DFT (PBEsol) gives calcite-type magnesium carbonate a theoretical lowest direct band-gap energy E_dir of 5.570 eV. DFT (PBE) gives tetragonal Li3Br2I in I4/mmm a theoretical lowest direct band-gap energy E_dir of 4.607 eV. PBE0@PBE gives orthorhombic Ga3AlSb4 in Amm2 a theoretical lowest direct band-gap energy E_dir of 1.663 eV. HSE06@PBE predicts that tetragonal NaLaSn2O6 in I-42m has a theoretical lowest direct band-gap energy E_dir of 3.667 eV. PBE+D3 predicts that ceria (cerium dioxide) (under biaxial strain of +0.5% in the (111) plane) has a theoretical lowest direct band-gap energy E_dir of 2.131 eV. Measurements on unstrained CeO2 (cubic fluorite, Fm-3m) find a smallest direct gap of 3.27 eV (powder, UV-vis absorption). GW (G0W0@PBE) gives rock-salt sodium bromide in Fm-3m ((001)-plane biaxial strain: -3.6%, cell clamped out of plane) a theoretical lowest direct band-gap energy E_dir of 6.963 eV. As measured, unstrained NaBr (NaCl structure, Fm-3m) has a band gap of 7.5 eV (approximate value). HSE06 hybrid DFT predicts that scheelite-type strontium tungstate (at 4 GPa) has a theoretical lowest direct band-gap energy E_dir of 5.846 eV. mBJ predicts that orthorhombic auric sulfide in Fdd2 has a theoretical lowest direct band-gap energy E_dir of 0.732 eV. GW (G0W0@PBE) predicts that rutile TiO2 in P42/mnm (-1.5% biaxial strain in the (001) plane) has a theoretical lowest direct band-gap energy E_dir of 3.259 eV. Measurements on unstrained TiO2 (rutile, P42/mnm) find a smallest direct gap of 3.2 eV. PBEsol+D3(BJ) predicts that monoclinic Si3Ge3N8 in Pm (under biaxial strain of -2.25% in the (001) plane) has a theoretical lowest direct band-gap energy E_dir of 3.418 eV. GW (G0W0@PBE) gives ZrSSe in P3m1 a theoretical lowest direct band-gap energy E_dir of 2.034 eV. HSE06@PBE predicts that tetragonal Hf3ZrO8 in P-4m2 has a theoretical lowest direct band-gap energy E_dir of 6.396 eV. HSE03 predicts that trigonal YScAlN3 in P3m1 has a theoretical lowest direct band-gap energy E_dir of 2.346 eV. HSE06 hybrid DFT gives rhombohedral zirconium nitride chloride in R-3m (under biaxial strain of -1.5% in the (0001) plane) a theoretical lowest direct band-gap energy E_dir of 3.351 eV. In the lab, unstrained ZrNCl (R-3m) shows a smallest direct gap of 3.4 eV (at an unstated temperature, by optical absorption). GW (G0W0@PBE) predicts that hexagonal Na3Sb in P63/mmc (at 8 GPa) has a theoretical lowest direct band-gap energy E_dir of 1.872 eV. In the lab, Na3Sb (α, P63/mmc) at ambient pressure shows a band gap of 1.1 eV. BLYP predicts that WO3 in P1 (-2.25% biaxial strain in the (001) plane) has a theoretical lowest direct band-gap energy E_dir of 2.652 eV. In experiments on unstrained WO3 (P21/c), the smallest direct gap is 3.5 eV (direct optical gap, photoelectrochemical). B3LYP predicts that diamond cubic silicon in Fd-3m has a theoretical lowest direct band-gap energy E_dir of 3.910 eV. When it is measured, the smallest direct gap is 3.4 eV (300 K). r2SCAN meta-GGA gives rhombohedral Mg2TiGeO6 in R3 (in the Mg2SnGeO6 lattice) a theoretical lowest direct band-gap energy E_dir of 3.452 eV. HSE06@PBE gives monoclinic Ag2TaNbO6 in C2 a theoretical lowest direct band-gap energy E_dir of 3.151 eV. DFT (PBE) predicts that Ba2TiSnO6 in Fm-3m has a theoretical lowest direct band-gap energy E_dir of 3.074 eV. HSE06@PBE predicts that tetragonal zinc chloride in I-42d has a theoretical lowest direct band-gap energy E_dir of 5.427 eV. GW (G0W0@LDA) predicts that PbGe2C3 in P3m1 has a theoretical lowest direct band-gap energy E_dir of 1.295 eV. DFT (PBE) predicts that hexagonal InScS3 in P6_3/mmc has a theoretical lowest direct band-gap energy E_dir of 0.963 eV. PBE0 predicts that trigonal C5Si in P3m1 (under biaxial strain of -0.75% in the (0001) plane) has a theoretical lowest direct band-gap energy E_dir of 4.991 eV.